Q: What does r2SCAN give for tetragonal GaCo5As (P4/mmm) (remark: doubtful: two programs disagree under PBEsol)?
A: The lattice constant c is 5.617 Å.

Task: estimate the HSE06 result for rhombohedral Zn4NaAs3 (R-3m) (uniaxial [11-20] strain of -0.8%).
Answer: lattice constant c 33.01 Å, mass density 5.159 g/cm^3, mean nearest-neighbour (NN) spacing 2.551 Å, shortest bond length from Zn to its first coordination sphere 2.445 Å, first-shell Zn bond distance (max.) 2.634 Å and strain averaged over the two transverse directions 0.197 %
As measured, unstrained Zn4NaAs3 (R-3m) has a = 4.169, c = 32.86 Å (200 K, diffraction).